Computed values

Cd3ZnS3Te (Cm), (010) surface, 10.3 Å film / r2SCAN / electron affinity 3.9 eV
Ag2MgS4Ti (I-4, #82) / PBEsol (remark: without LO-TO splitting) / top optical phonon 405 cm⁻¹
Pt2Ru (I4/mmm, #139) / r2SCAN+SOC / volume 15 Å³ per atom
Al5AsN2Sb2 (Imm2, #44) / TASK / density of states within about 0.4 eV of the Fermi level 0.192 states/eV per atom
Cu2GeS2Te2Zn (Fmm2, #42) / r2SCAN / lattice constant a 7.925 Å / lattice constant b 8.093 Å / lattice constant c 11.30 Å
HfPd (Cmcm), Ag substituting for Pd, 1 in 12 / HSE06 / density of states within about 0.4 eV of the Fermi level 0.474 states/eV per atom
Sc3Pt2Au (P4/mmm), neutral Pt vacancy, 24-atom cell, from the pure elements / HSE06 (remark: doubtful: it includes the strain energy of another functional's geometry) / defect formation energy 2.9 eV
ordered Hg0.5Zn0.5S (Pna21, #33) / Stillinger-Weber (force field) / volume 22 Å³ per atom
4H-Ag (P63/mmc, #194), substitutional Zn (site 2 of 2), site fraction 1/36 / HSE06 (remark: doubtful) / substitution energy -0.3 eV
Al4Ir2RhTi (11-20) surface (R-3m, #166), thickness t = 6.4 Å / PBEsol (remark: not the ground state) / density of states within about 0.2 eV of the Fermi level 0.665 states/eV per atom / largest spin moment on one atom 0.000 μB
LuO4P (P4/nbm, #125) / r2SCAN / energy of formation -3.2 eV per atom [observed: LuO4P (I41/amd): formation enthalpy = -1956 kJ/mol, or -3.378 eV/atom (powder, 298.15 K, oxide-melt solution calorimetry)]
GeNbPt (11-20) surface (P-6m2, #187), thickness t = 6.5 Å / HSE06 / density of states within about 0.2 eV of the Fermi level 0.592 states/eV per atom
CoCu5Ni4 (C2/m, #12) / HISS / density of states within about 0.2 eV of the Fermi level 0.246 states/eV per atom / spin polarisation near the Fermi level -10.56 % / largest spin moment on one atom 1.972 μB
Au3Ba2GeSn4 (P-4m2, #115), neutral Au vacancy (4-fold site), vs. pure elements, 30 atoms/cell / LDA (remark: doubtful: it includes the strain energy of another functional's geometry) / defect formation energy 1.2 eV
CeRuSiH (P4/nmm) / PBEsol / lattice constant a 4.128 Å / lattice constant c 7.031 Å [observed: a = 4.18, c = 7.512 Å]
BaS (R-3m, #166), +0.8% biaxial strain in the (111) plane / rSCAN / computed widest gap near the Fermi level 2.487 eV / computed gap between filled and empty levels 2.487 eV [observed: unstrained BaS (rock salt, Fm-3m): band gap = 3.8 eV]
CoGaMo (110) surface (F-43m, #216), thickness t = 9.8 Å / r2SCAN / work function 4.5 eV
Ir3Rh2 (I4/mmm, #139), neutral Ir vacancy (next to 8 Ir and 4 Rh), 25-atom cell, Rh-rich growth conditions / TPSS (remark: doubtful: it includes the strain energy of another functional's geometry) / defect formation energy 2.0 eV
CuNi5Te8 (I-4m2, #119), Zn substitutional on Ni (4-fold site), site fraction 1/10 / r2SCAN / lattice constant a 7.646 Å / lattice constant c 10.83 Å / mean distance from the doped site to its 4 nearest neighbours 2.624 Å / change in volume per atom 2.471 %
Lu2O5Ti (001) surface (Cmcm, #63), thickness t = 5.1 Å / HSE06 / computed band gap 3.9 eV
FeSi2 (P4/mmm, #123), Bi substitutional on Si, site fraction 1/16 / PBEsol / substitution energy 3.6 eV
Ba2SrNb2O8 (R-3m) / MS2 (remark: doubtful: it includes the strain energy of another functional's geometry) / energy of formation -2.9 eV per atom
WFe2Ni (I-4m2) / r2SCAN / density of states within about 0.4 eV of the Fermi level 0.674 states/eV per atom / spin polarisation near the Fermi level -36.57 % / largest spin moment on one atom 2.347 μB
RbMnO4 (Pnma), (001) surface, 11.4 Å film / r2SCAN / electron affinity 5.3 eV